PBEsol gives spinel MgSc2Se4 (space group Fd-3m) an atomic volume of 24.4 Å3/atom. GAM gives ZnPbP2 (space group No. 122) an atomic volume of 24.8 Å3/atom. PET-MAD-S 1.6 (machine-learned potential) gives Ag2ScBO4 (space group No. 82) an atomic volume of 12.1 Å3/atom. SOGGA predicts that NbMoAl6 (space group No. 123) has an atomic volume of 15.2 Å3/atom. HSE06 predicts that RuIrGeSi (space group No. 65) has an atomic volume of 13.3 Å3/atom. optB86b-vdW gives CsCl-type TiRu an atomic volume of 14.3 Å3/atom. Measurements on it find a volume of 14.47 Å³/atom (diffraction). HISS gives YNi2Zn3 (space group No. 191) an atomic volume of 15.3 Å3/atom. HSE06+D3(BJ) gives HgO (space group P3221) (+1.5% biaxial strain in the (11-20) plane) an atomic volume of 16.6 Å3/atom. Measurements on unstrained HgO (Imm2) find a volume of 16.13 Å³/atom (diffraction). r²SCAN gives Ta3Mo (space group No. 123) an atomic volume of 17.3 Å3/atom. r²SCAN predicts that CdZnS2 (space group No. 160) (uniaxial [0001] strain of -0.8%) has an atomic volume of 22.3 Å3/atom. LDA predicts that AuPbBi (space group No. 156) has an atomic volume of 27.0 Å3/atom. HSE06 gives HgBe7S5Se3 (space group P3m1) an atomic volume of 16.5 Å3/atom. LDA gives MgPb2SnSe4 (space group C2/m) (at 3 GPa) an atomic volume of 24.0 Å3/atom. PBEsol gives MgTe (space group R3m) an atomic volume of 33.4 Å3/atom. As measured, MgTe (P63mc) has a volume of 33.00 Å³/atom (diffraction). r2SCAN+SOC predicts that Au4Cu (space group No. 139) has an atomic volume of 16.2 Å3/atom. MACE-MPA-0 (machine-learned potential) gives Nb4Pt (space group C2/m) an atomic volume of 17.6 Å3/atom. rVV10 predicts that beryllium monosulfide (space group No. 164) (-3% (0001) biaxial strain) has an atomic volume of 15.1 Å3/atom. optB88-vdW predicts that InGa3As2Sb2 (space group Amm2) (at 8 GPa) has an atomic volume of 25.0 Å3/atom. r²SCAN predicts that Ta2Cu (space group No. 140) has an atomic volume of 15.8 Å3/atom. PET-OMat-S (machine-learned potential) predicts that TaW2MoP4 (space group No. 187) has an atomic volume of 14.9 Å3/atom. LDA predicts that FeNi2Te4 (space group No. 12) has an atomic volume of 19.1 Å3/atom. r2SCAN+SOC predicts that K2BaTa2O7 (space group I4/mmm) (at 4 GPa) has an atomic volume of 14.2 Å3/atom. PBEsol predicts that LaGeTaO6 (space group No. 163) has an atomic volume of 13.1 Å3/atom. r2SCAN+D3(BJ)-ATM predicts that Sc3AlN (space group No. 65) has an atomic volume of 17.1 Å3/atom.